DFT results

r2SCAN+rVV10 predicts that ordered Sn0.5Ge0.25Si0.25 (#115) (remark: without LO-TO splitting) has a highest phonon wavenumber at q = 0 (without LO–TO splitting) of 346 1/cm. r2SCAN meta-GGA predicts that K2RhF6 (#164) (remark: without LO-TO splitting) has a highest phonon wavenumber at q = 0 (without LO–TO splitting) of 586 1/cm. GGA-PBEsol predicts that wurtzite ZnO (P63mc) (-0.75% uniaxial strain along [11-20]) (remark: without LO-TO splitting) has a highest phonon wavenumber at q = 0 (without LO–TO splitting) of 532 1/cm. Experimentally, ZnO (P63mc) has a highest zone-centre phonon of 552 cm⁻¹ (the silent B1 mode, at 10 K, by inelastic neutron scattering, on a single crystal). PBE+D3(BJ) predicts that ordered CsCl0.5Br0.5 (#123) (+2.4% biaxial strain in the (001) plane) (remark: without LO-TO splitting) has a highest phonon wavenumber at q = 0 (without LO–TO splitting) of 116 1/cm. DFT-LDA predicts that Pt2NiZn (#12) (remark: without LO-TO splitting) has a highest phonon wavenumber at q = 0 (without LO–TO splitting) of 263 1/cm. Stillinger-Weber (force field) gives 4H-ZnS (P63mc) (remark: without LO-TO splitting) a highest phonon wavenumber at q = 0 (without LO–TO splitting) of 474 1/cm. In the lab, ZnS (F-43m) shows a highest zone-centre phonon of 278 cm⁻¹ (at 16 K, by Raman scattering). GGA-PBEsol predicts that Pt2Al3 (#164) (-0.8% biaxial strain in the (0001) plane) (remark: without LO-TO splitting) has a highest phonon wavenumber at q = 0 (without LO–TO splitting) of 357 1/cm. MACE-MPA-0+D3(BJ) (machine-learned potential) predicts that BiPSTe2 (#160) (remark: without LO-TO splitting) has a highest phonon wavenumber at q = 0 (without LO–TO splitting) of 250 1/cm. MEAM (force field) gives Si7C3 (#160) (remark: doubtful: it relaxed to a cell whose proportions differ from the given one's by over 8%; without LO-TO splitting) a highest phonon wavenumber at q = 0 (without LO–TO splitting) of 978 1/cm. r2SCAN+rVV10 predicts that TiSnS4 (P-3m1) (remark: without LO-TO splitting) has a highest phonon wavenumber at q = 0 (without LO–TO splitting) of 380 1/cm. SevenNet-l3i5 (machine-learned potential) predicts that ZnSnO3 (#155) (remark: without LO-TO splitting) has a highest phonon wavenumber at q = 0 (without LO–TO splitting) of 621 1/cm. MACE-MPA-0+D3(BJ) (machine-learned potential) gives CaZn2P2 (#164) (-3% biaxial strain in the (10-10) plane) (remark: without LO-TO splitting) a highest phonon wavenumber at q = 0 (without LO–TO splitting) of 318 1/cm. GGA-PBE gives wurtzite Si0.5Ge0.5 (#186) (remark: without LO-TO splitting) a highest phonon wavenumber at q = 0 (without LO–TO splitting) of 395 1/cm. Experimentally, Si0.5Ge0.5 (diamond-type random alloy, Fd-3m) has a highest zone-centre phonon of 490 cm⁻¹ (film, 300 K, Raman scattering). GGA-PBEsol gives wurtzite MgO (at 4.5 GPa) (remark: without LO-TO splitting) a highest phonon wavenumber at q = 0 (without LO–TO splitting) of 560 1/cm. Experiment gives MgO (rocksalt, Fm-3m) at ambient pressure a highest zone-centre phonon of 396 cm⁻¹ (single crystal, 300 K, infrared spectroscopic ellipsometry). PET-OMAD-S+D3(BJ) (machine-learned potential) gives Cd2ZnBr6 (#164) (remark: without LO-TO splitting) a highest phonon wavenumber at q = 0 (without LO–TO splitting) of 200 1/cm. CHGNet 0.3.0 (machine-learned potential) gives MoN (#186) (at 8 GPa) (remark: without LO-TO splitting) a highest phonon wavenumber at q = 0 (without LO–TO splitting) of 602 1/cm.